Simulation summary

Crystal, Symmetry, System, Functional, Result, experimental value
wolframite-type MgMoO4, P2/c, "-3.6% biaxial strain in the (001) plane, other dimensions held", TASK, calculated smallest direct gap 3.395 eV, "unstrained MgMoO4 (C2/m): band gap = 4.97 eV (single crystal, optical absorption edge)"
silver aluminium diselenide (AgAlSe₂), "P3m1, no. 156", uniaxial strain ∥ [11̄00]: +1.5%, HSE06 hybrid DFT, "calculated smallest direct gap 1.974 eV; energy relative to the unstrained cell 1.132 meV/atom; uniaxial stress, positive in tension 1.093 GPa", "unstrained AgAlSe2 (chalcopyrite, I-42d): band gap = 2.55 eV"